Computed values

We ran PET-OMat-S (machine-learned potential) on tetragonal ZrTiS4 (P-4m2, tetragonal) (under 4 GPa pressure) and found that its cell volume per atom is 18.8 Å^3/atom. We ran PBEsol on trigonal GaAl2PAs2 (P3m1, trigonal) (-1.2% equibiaxial strain in (0001)) and found that its cell volume per atom is 21.6 Å^3/atom. When orthorhombic GaAl3PSbAs2 (Amm2, orthorhombic) (+1.2% equibiaxial strain in (001)) is calculated with PBE, the cell volume per atom is 24.7 Å^3/atom. When Li2TaNbO6 (R3) is calculated with MACE-MPA-0 (machine-learned potential), the cell volume per atom is 11.0 Å^3/atom. We ran AM05 on trigonal W2MoN3 (P3m1, trigonal) (-1% equibiaxial strain in (0001)) and found that its cell volume per atom is 11.4 Å^3/atom. We ran rigid-ion Morse (force field) on monoclinic SnGeSi2O8 (C2, monoclinic) (-3% equibiaxial strain in (001)) and found that its cell volume per atom is 17.6 Å^3/atom. When unstrained GeS2 (I-42d) is measured, the volume is 22.88 Å³/atom (diffraction). When GeS2-II (-0.5% equibiaxial strain in (110)) is calculated with LDA, the cell volume per atom is 21.6 Å^3/atom. When CuAu-ordered AlGaAs2 (P-4m2, tetragonal) is calculated with PBE+D4, the cell volume per atom is 22.9 Å^3/atom. We ran LDA on In3GaN3As (Pm) (-3.6% uniaxial strain along [100]) and found that its cell volume per atom is 16.5 Å^3/atom. When tetragonal BaIrAgIn2 (I4mm, tetragonal) is calculated with SevenNet-0 (machine-learned potential) (remark: doubtful: it relaxed to a cell whose proportions differ from the given one's by over 8%), the cell volume per atom is 27.0 Å^3/atom. Measurements on CuHgSBr (Pmma) find a volume of 23.77 Å³/atom (diffraction). We ran PET-MAD-S 1.6 (machine-learned potential) on orthorhombic CuHgSBr (Pmma, orthorhombic) and found that its cell volume per atom is 24.2 Å^3/atom. We ran PBEsol on β-Ge3N4 (P63/m, hexagonal) (+3% equibiaxial strain in (0001)) and found that its cell volume per atom is 13.0 Å^3/atom.